Simulation summary

Within GGA-PBE, trigonal ScInYN3 [P-3m1] (remark: doubtful) is found to have an average high-frequency dielectric constant of 10.58 and a long-wavelength index of refraction (isotropic average) of 3.253.
Cs2AgBiBr6 [Fm-3m] (-0.75% uniaxial strain along [111]) was studied in GGA-PBEsol, where its average high-frequency dielectric constant equals 5.485, its long-wavelength index of refraction (isotropic average) equals 2.342 and its extraordinary minus ordinary refractive index equals -0.002.
layered hexagonal ScN was studied in GGA-PBEsol (remark: doubtful), where its average high-frequency dielectric constant equals 8.320 and its long-wavelength index of refraction (isotropic average) equals 2.885. In the lab, ScN (Fm-3m) shows an electronic permittivity of 8.3 (film, spectroscopic ellipsometry) and a refractive index of 2.46.
Within GGA-PBEsol, trigonal HfSi5C6 [P3m1] (remark: doubtful) is found to have an average high-frequency dielectric constant of 9.356.
hexagonal HfSiO4 [P-6m2] was studied in r²SCAN, where its average high-frequency dielectric constant equals 2.161, its long-wavelength index of refraction (isotropic average) equals 1.470 and its extraordinary minus ordinary refractive index equals 0.007. Measurements on HfSiO4 (phase not stated) find an electronic permittivity of 3.8.
Within PBE+D3(BJ)-ATM, wurtzite MgO [P63mc] is found to have an average high-frequency dielectric constant of 3.030, a long-wavelength index of refraction (isotropic average) of 1.741 and an extraordinary minus ordinary refractive index of 0.027. Experiment gives MgO (Fm-3m) an electronic permittivity of 3 (from n squared) and a refractive index of 1.74 (mean index).
trigonal In2O3 [P-3m1] was studied in GGA-PBE (remark: doubtful), where its average high-frequency dielectric constant equals 6.857 and its long-wavelength index of refraction (isotropic average) equals 2.619. As measured, In2O3 (Ia-3) has an electronic permittivity of 4.5 and a refractive index of 2.093 (at 589.3 nm, minimum-deviation prism).
Within r²SCAN+D3(BJ)-ATM, orthorhombic MgSiN2 (+2.4% (010) biaxial strain) is found to have an average high-frequency dielectric constant of 4.123.
Within r²SCAN+D4, trigonal ordered Mg0.5Zn0.5O [P3m1] (-3% (10-10) biaxial strain) is found to have an average high-frequency dielectric constant of 3.691 and a long-wavelength index of refraction (isotropic average) of 1.921.
cubic KTaO3 [Pm-3m] was studied in GGA-PBEsol, where its average high-frequency dielectric constant equals 5.530, its long-wavelength index of refraction (isotropic average) equals 2.352 and its extraordinary minus ordinary refractive index equals 0.000. Experimentally, it has an electronic permittivity of 4.592 and a refractive index of 2.24 (cubic perovskite, at 633 nm, 298 K).
Within GGA-PBE, cubic HfNiSi [F-43m] (remark: doubtful) is found to have an average high-frequency dielectric constant of 19.65 and a long-wavelength index of refraction (isotropic average) of 4.433.
RbF [Fm-3m] (on the lattice of CsF) was studied in LDA, where its average high-frequency dielectric constant equals 2.071, its long-wavelength index of refraction (isotropic average) equals 1.439 and its extraordinary minus ordinary refractive index equals 0.000. In experiments on unstrained RbF (NaCl type, Fm-3m), the electronic permittivity is 1.9 (infrared reflectivity oscillator fit). In experiments on unstrained RbF (rock-salt, Fm-3m), the refractive index is 1.399 (at 486 nm).
Within PBE+D3(BJ), trigonal ordered WS1.5Se0.5 [P3m1] (+1% (0001) biaxial strain) (remark: doubtful) is found to have an average high-frequency dielectric constant of 12.17 and a long-wavelength index of refraction (isotropic average) of 3.488.
Within GGA-PBE, tetragonal Ca2ZnN2 [I4/mmm] (remark: doubtful) is found to have an average high-frequency dielectric constant of 6.312 and a long-wavelength index of refraction (isotropic average) of 2.513.
Within GGA-PBEsol, hexagonal TiSi2C3 [P6_3mc] (remark: doubtful) is found to have an average high-frequency dielectric constant of 11.43 and a long-wavelength index of refraction (isotropic average) of 3.380.
rutile GeO2 (-1% (001) biaxial strain) was studied in GGA-PBE (remark: doubtful), where its average high-frequency dielectric constant equals 4.519 and its long-wavelength index of refraction (isotropic average) equals 2.126. Experimentally, unstrained GeO2 (P42/mnm) has an electronic permittivity of 4.1 (in the basal plane). Experimentally, unstrained GeO2 (tetragonal, rutile, P42/mnm) has a refractive index of 2.05.
Within GGA-PBEsol, rhombohedral ZnSiN2 [R3m] (remark: doubtful) is found to have an average high-frequency dielectric constant of 6.136.
cubic SrSnO3 [Pm-3m] (in the unit cell of BaSnO3) was studied in GGA-PBEsol, where its average high-frequency dielectric constant equals 4.597, its long-wavelength index of refraction (isotropic average) equals 2.144 and its extraordinary minus ordinary refractive index equals 0.000.
tetragonal SrTiO3 [P4mm] (P = 6 GPa) was studied in GGA-PBE, where its average high-frequency dielectric constant equals 6.163, its long-wavelength index of refraction (isotropic average) equals 2.482 and its extraordinary minus ordinary refractive index equals 0.000. Experimentally, SrTiO3 (Pm-3m) at ambient pressure has an electronic permittivity of 6.2 (from n squared) and a refractive index of 2.409 (single crystal, at 589 nm). Experimentally, SrTiO3 (phase not stated) at ambient pressure has a size of the birefringence of 0.001 (single crystal, 99% 18O-substituted, ferroelectric, approximate low-temperature maximum, zero field, rotating analyzer).
Within GGA-PBEsol, B1 KBr is found to have an average high-frequency dielectric constant of 2.631, a long-wavelength index of refraction (isotropic average) of 1.622 and an extraordinary minus ordinary refractive index of 0.000. Experimentally, it has an electronic permittivity of 2.432 (at 589 nm, at sodium D line, not extrapolated to infinite wavelength) and a refractive index of 1.539 (at 1701.2 nm, 295.15 K).
trigonal GaAlPAs [P3m1] ((0001) in-plane biaxial strain of +1%, no out-of-plane cell relaxation) was studied in GGA-PBEsol (remark: doubtful), where its average high-frequency dielectric constant equals 10.64 and its long-wavelength index of refraction (isotropic average) equals 3.262.
cubic perovskite BaZrO3 was studied in GGA-PBEsol, where its average high-frequency dielectric constant equals 4.941, its long-wavelength index of refraction (isotropic average) equals 2.223 and its extraordinary minus ordinary refractive index equals 0.000. As measured, it has an electronic permittivity of 4.
Within GGA-PBE, tetragonal ordered Cd0.5Zn0.5Te [P-4m2] (remark: doubtful) is found to have an average high-frequency dielectric constant of 9.368 and a long-wavelength index of refraction (isotropic average) of 3.061.
trigonal MgZn2Te3 [P3m1] was studied in GGA-PBEsol (remark: doubtful), where its average high-frequency dielectric constant equals 7.859 and its long-wavelength index of refraction (isotropic average) equals 2.803.